DFT results

Task: estimate the PBEsol result for Cu₃Ru in Pm-3m, cubic.
Answer: lowest zone-centre optic mode frequency (negative when imaginary) 159.3 1/cm, electron-phonon interaction constant lambda 0.410 and electron mean free path at 300 K 3.848 nm

Task: estimate the mBEEF result for GaMn₃Hf₂ in R-3m, rhombohedral.
Answer: formation enthalpy -0.12 eV/atom

Task: estimate the r2SCAN result for MoMgSrBaO₆ in F-43m, cubic (at 15 GPa).
Answer: atomic volume 11.7 A^3/atom

Q: What does PET-OMat-S (machine-learned potential) give for antifluorite Li₂O (-1.5% biaxial strain in the (110) plane)?
A: The isotropic average of the lattice thermal conductivity tensor at 300 K is 22.20 W/(m K) and the orientation-averaged phonon thermal conductivity at 300 K for isotopically pure material is 23.03 W/(m K).

Task: estimate the HSE06 result for NbCu₃SeTe₃ in R3m, rhombohedral.
Answer: calculated E_gap 1.52 eV

Q: What does r2SCAN give for Al₃NiHf₂ in R-3m, rhombohedral?
A: The formation enthalpy is -0.58 eV/atom.

Task: estimate the PET-MAD-S 1.6+D3(BJ) (machine-learned potential) result for HgPbCl6 in R-3.
Answer: elastic tensor component C44 5.48 GPa, Poisson's ratio νH in the Hill approximation 0.408, longitudinal sound speed in the polycrystalline material 2.720 km s⁻¹, polycrystalline transverse sound velocity 1.071 km s⁻¹ and Debye temperature from elastic wave velocities 122.1 K

In the lab, unstrained TiGe2 (Fddd) shows a volume of 15.97 Å³/atom (diffraction).
Q: What does MS-PBEl give for C54 TiGe2 in Fddd (-1% biaxial strain in the (100) plane)?
A: The atomic volume is 15.6 A^3/atom.